Simulation summary

PBEsol predicts that cubic cesium tin fluoride (space group Pm$\bar{3}$m, cubic) has a volume of 20.9 Å³ per atom. As measured, CsSnF3 (P21/c) has a volume of 22.72 Å³/atom (296 K, diffraction).

PBEsol gives monoclinic Ga$_3$InSc$_2$N$_6$ (space group Pm, monoclinic) (-1% (001) biaxial strain) a volume of 10.4 Å³ per atom.

r2SCAN predicts that GaY3N4 (space group P-43m) has a volume of 16.4 Å³ per atom.

PET-OMat-S (machine-learned potential) gives orthorhombic NiFeB (space group Ima2, orthorhombic) (at 8 GPa) a volume of 8.6 Å³ per atom.

PET-OMat-S (machine-learned potential) predicts that Ti2NiCu (space group P4/mmm) has a volume of 14.0 Å³ per atom.

r²SCAN+D3(BJ) predicts that hexagonal B$_4$N$_3$P (space group P$\bar{6}$m2, hexagonal) has a volume of 10.7 Å³ per atom.

SevenNet-0 (machine-learned potential) predicts that Zn4Se3Te (space group P3m1) has a volume of 25.1 Å³ per atom.

SevenNet-l3i5+D3(BJ) (machine-learned potential) predicts that trigonal ordered WSe$_{0.5}$Te$_{1.5}$ (space group P3m1, trigonal) (-2.4% (0001) biaxial strain) has a volume of 22.6 Å³ per atom.

PBEsol gives orthorhombic Al$_6$Cu$_3$IrRu$_4$ (space group Amm2, orthorhombic) (+1% (001) biaxial strain) a volume of 13.2 Å³ per atom.

GFN1-xTB (tight binding) predicts that monoclinic ordered AlP$_{0.875}$As$_{0.125}$ (space group Cm, monoclinic) has a volume of 22.8 Å³ per atom.

MACE-MPA-0 (machine-learned potential) gives rhombohedral GaInNAs (space group R3m, rhombohedral) (-1% (0001) biaxial strain) a volume of 19.2 Å³ per atom.

PBEsol predicts that Na2ClI (space group R-3m) has a volume of 27.9 Å³ per atom.

PBEsol gives tetragonal niobium dioxide (space group I4$_1$/amd, tetragonal) a volume of 11.6 Å³ per atom. In experiments on NbO2 (I41/a), the volume is 11.69 Å³/atom (diffraction).

GFN1-xTB (tight binding) predicts that monoclinic ordered Hf$_{0.25}$Ti$_{0.75}$Se$_2$ (space group Cm, monoclinic) has a volume of 23.3 Å³ per atom.

PET-OMAD-S (machine-learned potential) predicts that orthorhombic SnZrSe$_4$ (space group Cmmm, orthorhombic) (at 1.5 GPa) has a volume of 25.8 Å³ per atom.

PBE predicts that monoclinic AgHgPd$_2$ (space group C2/m, monoclinic) (-1% (010) biaxial strain) has a volume of 17.2 Å³ per atom.

PBE+D3(BJ) gives hexagonal AlB$_2$N$_2$P (space group P$\bar{6}$m2, hexagonal) (at 2 GPa) a volume of 12.1 Å³ per atom.

PET-OMat-S (machine-learned potential) gives trigonal AlGaInN$_3$ (space group P3m1, trigonal) a volume of 10.4 Å³ per atom.

PET-MAD-S 1.6 (machine-learned potential) predicts that 51R-SiC (space group R3m) has a volume of 10.4 Å³ per atom. In experiments on SiC (R3m), the volume is 10.34 Å³/atom (51-layer polytype, diffraction).

PET-OMat-S (machine-learned potential) gives orthorhombic gadolinium scandate (space group Pnma, orthorhombic) (+1.5% axial strain in the [100] direction) a volume of 12.9 Å³ per atom. When unstrained GdScO3 (Pnma) is measured, the volume is 12.47 Å³/atom (diffraction).

r²SCAN+rVV10 predicts that Si4Ge3C (space group P-43m) (-3% biaxial strain in the (001) plane) has a volume of 17.2 Å³ per atom.

LDA predicts that rhombohedral AlBN$_2$ (space group R3m, rhombohedral) (+1% (0001) biaxial strain) has a volume of 8.2 Å³ per atom.

PBE predicts that trigonal diphosphorus trioxide (space group P$\bar{3}$m1, trigonal) (at 3 GPa) has a volume of 10.7 Å³ per atom. In the lab, P2O3 (P21/m) at ambient pressure shows a volume of 16.60 Å³/atom (diffraction).

PET-MAD-S 1.6 (machine-learned potential) gives trigonal ordered AlAs$_{0.5}$Sb$_{0.5}$ (space group P3m1, trigonal) a volume of 26.2 Å³ per atom.